{"formula": "Sr2RuTaO6", "sg": "P4/mmm", "xc": "MACE-MPA-0 (machine-learned potential)", "lowest zone-center optical phonon frequency (negative if imaginary) [cm^-1]": 65.93}
{"formula": "In2AlGaS6", "sg": "Cm", "xc": "PBE", "directionally averaged hole effective mass (harmonic mean) [mₑ]": 1.221}
{"formula": "PbLaScO4", "sg": "I4mm", "case": "[001] axis strained uniaxially by +1.5%", "xc": "PBEsol", "atomic volume [Å³/atom]": 14.6}
{"formula": "AuAg", "sg": "P63/mmc", "xc": "vdW-DF", "electronic density of states near the Fermi level (within about 0.2 eV) [states/eV per atom]": 0.260}
{"formula": "HfTe5", "sg": "Cmcm", "case": "+1% (010) biaxial strain", "xc": "PBE+D3(BJ)", "atomic volume [Å³/atom]": 32.2, "experimental value": "unstrained HfTe5 (Cmcm): volume 32.95 Å³/atom (diffraction)"}
{"formula": "GeSiO4", "sg": "C2221", "xc": "r2SCAN+rVV10", "calculated band gap [eV]": 4.85}
{"formula": "LaAgTa2O7", "sg": "I-4m2", "case": "[110] axis strained uniaxially by +1%", "xc": "PET-MAD-S 1.6 (machine-learned potential)", "energy difference ΔE with respect to the unstrained lattice [meV/atom]": 0.689, "uniaxial stress (tension positive) [GPa]": 1.529}
{"formula": "Al2NP", "sg": "P3m1", "case": "-1% (0001) biaxial strain", "xc": "PET-MAD-S 1.6 (machine-learned potential)", "lowest zone-center optical phonon frequency (negative if imaginary) [cm^-1]": 171.5}
{"formula": "Ba3Ti2SnO9", "sg": "Cm", "case": "keeping the Pb3Ti2SnO9 lattice", "xc": "mBJ", "remark": "doubtful", "directionally averaged hole effective mass (harmonic mean) [mₑ]": 1.691}
{"formula": "AgNO2", "sg": "Imm2", "xc": "PBE0", "calculated band gap [eV]": 3.50}
{"formula": "CaMg2", "sg": "P63/mmc", "xc": "PBEsol", "E_form [eV atom⁻¹]": -0.12, "experimental value": "formation enthalpy -39.4 kJ/mol (Laves phase, 298 K, acid solution calorimetry)"}
{"formula": "β-Mn2V2O7", "sg": "C2/m", "case": "+3% (100) biaxial strain", "xc": "PBE", "magnetic moment per atom [Bohr magnetons per atom]": 0.91}